Simulation summary

| formula | space group | system | method | remark | result | expt. |
|---|---|---|---|---|---|---|
| Ba₂PdO₂N | Immm | - | r2SCAN meta-GGA | - | density 6.69 g/cm³; energy above competing phases 281 meV/atom; cohesive energy 4.67 eV/atom; states at Fermi level 0.12 per eV per atom | - |
| ZnPtTeO₆ | P312 | - | r2SCAN meta-GGA | - | shear modulus 63 GPa; Young's modulus 165 GPa | - |
| tin(II) sulfate (SnSO₄) | Pnma | - | HSEsol | - | volume 15.1 Å³/atom | volume = 13.87 Å³/atom (diffraction) |
| Sr₄CaO₅ | C2/m | - | r2SCAN+U, scaled to measurement | - | energy of Mn²⁺'s emission from r2SCAN+U 2.11 eV | - |
| Lu₅Ir₄Ge₁₀ | P4/mbm | (100)-oriented surface | r2SCAN meta-GGA | - | work function 4.26 eV | - |
| SrLaCoCuGe₂N₂ | Pmm2 | - | GGA-PBEsol | - | density 6.82 g/cm³; states at Fermi level 0.42 per eV per atom | - |
| Sc₃PdCu | P4/nmm | (111)-oriented surface | r2SCAN meta-GGA | - | surface energy 1.35 J/m2 | - |
| Th5N4H8 | P-1 | - | r2SCAN meta-GGA | - | shear modulus 58 GPa; Young's modulus 149 GPa | - |
| Zn2P2O7 | C2/c | - | r2SCAN meta-GGA | - | electronic permittivity by r2SCAN 2.89 | - |
| La₃BiO₆ | Ia-3 | - | HSEsol | - | calculated least direct gap 3.54 eV; calculated band gap with spin-orbit coupling 3.13 eV; density 6.82 g/cm³; energy above competing phases 55 meV/atom | - |
| KCa₆O₆(O₂) | P2₁/c | - | r2SCAN meta-GGA | - | mean surface energy of the equilibrium shape 0.27 J/m²; share of the equilibrium shape on its main form of face 69 %; flatness of the equilibrium shape 4.46; elongation of the equilibrium shape 1.03; sphericity of the equilibrium shape 0.62; formation energy of a 5 nm particle -2.662 eV per atom | - |
| GaAlN₂ | Pna2₁ | hydrogen at an interstitial site | r2SCAN meta-GGA | - | binding energy of one added H atom -2.94 eV; volume that one added H atom takes up 2.3 Å³; change of the cell's net moment with one H atom added 1 μB | - |
| silver copper selenide (AgCuSe) | C2/m | (110)-oriented surface | r2SCAN meta-GGA | perhaps lowered by a distortion | surface energy 0.29 J/m2 | - |
| CuZn2GaTe4 | Pc | - | HSE06 hybrid DFT | - | calculated least direct gap 1.57 eV | - |
| Ta₂Bi₂N | P-3m1 | - | r2SCAN meta-GGA | - | calculated band gap 0.00 eV | - |
| Fe3Sn2Ge | P6/mmm | - | GGA-PBEsol | - | shear modulus 69 GPa; Young's modulus 177 GPa | - |